First-principles data

NbCuRhAl (P4mm) | PBEsol | cell volume per atom: 14.0 Å3/atom
Ru3Ni (No. 187) | PET-OMAD-S (machine-learned potential) | cell volume per atom: 12.7 Å3/atom
YNiSb (F-43m), at 1.5 GPa | PBEsol | cell volume per atom: 20.3 Å3/atom; vs measured: YNiSb (F-43m) at ambient pressure: volume = 20.96 Å³/atom (diffraction)
ordered Ge0.75Si0.25 (No. 156), -1.5% isotropic strain within the (0001) plane | GFN1-xTB (tight binding) | cell volume per atom: 23.2 Å3/atom
Na2Te (Fm-3m), +1.6% uniaxial strain along [110] | rev-vdW-DF2 | cell volume per atom: 32.2 Å3/atom; vs measured: unstrained Na2Te (Fm-3m): volume = 32.42 Å³/atom (diffraction)
Nb3CN2 (I4/mmm) | PET-OMat-S (machine-learned potential) | cell volume per atom: 11.3 Å3/atom
VSi3 (No. 139) | LDA | cell volume per atom: 12.6 Å3/atom
ordered Cs0.5Li0.5F (No. 123) | PBEsol | cell volume per atom: 20.9 Å3/atom; vs measured: Cs0.5Li0.5F (C2/c): volume = 17.88 Å³/atom (diffraction)
rock-salt YSe (No. 225) | SCAN | cell volume per atom: 23.8 Å3/atom; vs measured: volume = 23.19 Å³/atom (diffraction)
hcp Rb (P63/mmc) | r²SCAN | cell volume per atom: 95.5 Å3/atom; vs measured: Rb (Im-3m): volume = 88.37 Å³/atom (77 K, diffraction)
hexagonal MoP | PBEsol | cell volume per atom: 14.1 Å3/atom; vs measured: volume = 14.35 Å³/atom (diffraction)
InAlN2 (R3m), -3% biaxial strain in the (0001) plane | PBEsol | cell volume per atom: 12.3 Å3/atom